Simulation summary

With PBEsol, we obtain for Li3NbTe2S2 in Cmm2 an electron effective mass m* of 1.34 m_0. With PBE, we obtain for the α-quartz SiO₂ (0001) surface (film thickness 9.2 Å) a conduction band minimum below the vacuum level of 4.73 eV. Experiment gives SiO2 (amorphous) an electron affinity of 0.9 eV (298 K). With r2SCAN+D3(BJ), we obtain for a neutral Oᵢ center in Ga₂AlN₃ in I-4m2 (30-atom simulation cell) a calculated largest energy gap near the Fermi level of 2.526 eV and a calculated ε(lowest unoccupied) − ε(highest occupied) of 2.526 eV. As measured, Ga2AlN3 (alloy, P63mc) has a band gap of 4.09 eV (film, photoluminescence peak). Calculations on the (100) surface of SnSi2Ge3 in Pmn21 (6.1 Å film, hydrogen-capped) with r2SCAN yield a valence band maximum below the vacuum level of 4.84 eV. Calculations on a neutral V_Se center (next to 1 Bi and 2 Sb) in a sheet of BiSbSeTe₂ (20-atom simulation cell) with SCAN (remark: doubtful) yield a conduction band minimum below the vacuum level of 4.76 eV. With PBEsol, we obtain for NaTh₃ in Pm-3m (remark: doubtful) a DOS near E_F (about ±0.4 eV) of 1.433 states/eV per atom. Calculations on a neutral V_In center in LiInO₂ in P4/nmm (biaxially strained by +1.5% in the (001) plane (ordered-cell indices), supercell of 32 atoms, chemical potentials of the pure elements) with PBE+D3(BJ) yield a formation energy E_f of 7.03 eV. With revTPSS, we obtain for Y₂Hf₂O₇ in C2/m (remark: doubtful: it includes the strain energy of another functional's geometry) a formation energy per atom of -3.49 eV/atom. Calculations on Sb substituting for Se (next to 2 Pt and 1 Sn) in SnPtS2Se2 in Pm (1 in 8) with PBE yield a calculated ε(lowest unoccupied) − ε(highest occupied) of 0.000 eV. With PBE, we obtain for the Ga₃As₂P (100) surface in I-4m2 (film thickness 6.0 Å) a conduction band minimum below the vacuum level of 4.75 eV. Calculations on Sr₄Hf₂ZrTiO₁₂ in P4/m with PBEsol+U yield an electron effective mass m* of 0.77 m_0. With PBEsol, we obtain for a neutral I-on-Ag antisite in CsAg2I3 in Cmcm (24-atom cell, from the pure elements) a formation energy E_f of 0.28 eV. With PBE+D3(BJ), we obtain for a sheet of WSSe in Cm (3 layers) (remark: doubtful) a valence band maximum below the vacuum level of 4.99 eV. With r2SCAN, we obtain for the L11 PtPd (11-20) surface (film thickness 7.0 Å) a DOS near E_F (about ±0.2 eV) of 1.717 states/eV per atom. With GLLB-SC, we obtain for In₂AlGaP₃As in Amm2 a m_h* (harmonic average over directions) of 0.233 m_0. Calculations on the rock-salt ScS (001) surface (film thickness 7.7 Å) with PBEsol yield a surface energy γ of 0.59 J/m². Calculations on CdB₄Sn in Pmmm with r2SCAN yield an a-axis lattice constant of 3.154 Å, a lattice constant b of 4.062 Å and a cell length c of 5.463 Å. With PBEsol, we obtain for AuCuSn₂ in Pnnm an a-axis lattice constant of 5.227 Å, a lattice constant b of 7.279 Å, a cell length c of 4.309 Å, a density ρ of 10.09 g/cc, an average distance from each atom to its closest neighbor of 2.671 Å and a minimum nearest-neighbour distance of 2.613 Å. Calculations on a neutral Cr_Si center in a sheet of CrSiTe₃ (30-atom simulation cell) with PBE yield a net magnetic moment of the simulation cell (spin only) of 20 μ_B. Calculations on a neutral V_Ru center in CsCl-type SiRu (supercell size: 32 atoms, chemical potential limit: Ru-rich) with r2SCAN yield a formation energy E_f of 2.25 eV. Calculations on an atomically thin sheet of scacchite (MnCl₂) in R-3m (1 ML) with PBEsol (remark: not the ground state) yield a valence band maximum below the vacuum level of 6.19 eV. With RPBE, we obtain for the zinc-blende AlAs (110) surface in F-43m (film thickness 14.1 Å) (remark: doubtful: it includes the strain energy of another functional's geometry) a surface energy γ of 0.61 J/m². Calculations on an atomically thin sheet of ordered In₀.₅Ga₀.₅Se in R3m (2-layer stack) with PBE+D3(BJ) (remark: doubtful) yield a valence band maximum below the vacuum level of 5.74 eV. With PBE, we obtain for an Ag_Zn center (next to 12 Zn) in MoZn₇ in Fm-3m (1/28 substitution) (remark: doubtful: it includes the strain energy of another functional's geometry) a substitutional energy of -0.14 eV. Calculations on the WC-type MoP (11-20) surface (film thickness 8.1 Å) with PBE yield a work function Φ of 4.57 eV. Calculations on the (11-20) surface of PdZn in R-3m (4.2 Å film) with PBE yield a DOS near E_F (about ±0.2 eV) of 0.402 states/eV per atom. With PBE, we obtain for a neutral Fe-on-Ni antisite in FeNi4 in I4/m (30-atom cell) a DOS near E_F (about ±0.4 eV) of 1.112 states/eV per atom, a spin polarization around the Fermi energy of -60.34 %, a net magnetic moment of the simulation cell (spin only) of 33.59 μ_B and a maximum local spin moment of 2.799 μ_B. Calculations on ZrSn2SiO8 in Cm with r2SCAN (remark: doubtful: it includes the strain energy of another functional's geometry) yield a mixing enthalpy with respect to Fmm2 ZrSi₃O₈ and Fmm2 ZrSn₃O₈ of 8.805 meV per atom. With EAM (force field), we obtain for Ti2AgCu in P4mm (remark: doubtful: it relaxed to a cell whose proportions differ from the given one's by over 8%) an elastic stiffness constant C44 of 68.48 GPa. With PET-OMAD-S (machine-learned potential), we obtain for a La_Ca center in CaIn₂ in P6₃/mmc (1/12 substitution) a substitutional energy of -0.16 eV. Calculations on ordered Mg₂Si₀.₅Ge₀.₅ in P4/mmm with PBE yield a Θ_D (elastic) of 482.2 K. With PBE+D3, we obtain for a Te_P center (next to 1 Ga and 3 In) in In₂GaAlP₄ in R3m (x_Te = 6.25%) a calculated largest energy gap near the Fermi level of 0.622 eV and a calculated ε(lowest unoccupied) − ε(highest occupied) of 0.000 eV. In experiments on undoped Al0.25Ga0.25In0.5P (alloy, F-43m), the band gap is 2.25 eV (disordered alloy, at direct-indirect crossover composition).